Computed values

Crystal & Space group & System & measured & Theory & Remark & Atomic volume [Å3/atom] \\
\hline
C$_7$H$_6$Cl$_4$N$_2$O$_2$ & Cc & at 8 GPa & C7H6Cl4N2O2 (Cc) at ambient pressure: volume 13.28 Å³/atom (295 K, diffraction) & LDA & - & 10 \\
CoSe$_4$Ti$_2$ & C2/m & - & - & r²SCAN & doubtful & 19 \\
Al$_8$C$_2$OS$_7$ & Cm & +0.75% biaxial strain in the (010) plane & - & r²SCAN & - & 19 \\
HI & Pnma & - & HI (C2/c): volume 28.91 Å³/atom (diffraction) & HSE06+D3 & - & 32 \\